DFT results

1. Sb2O3 [P21/c]: HSE06 calculated direct band gap 4.11 eV, calculated band gap with SOC 4.01 eV [experimental value: Sb2O3 (Pccn): optical gap 3.32 eV (taking the transition as direct, at an unstated temperature, by diffuse reflectance, on a powder); Sb2O3 (senarmontite, Fd-3m): band gap 4.2 eV]
2. MnGe2F6 [#84]: r2SCAN+U calculated direct band gap 4.40 eV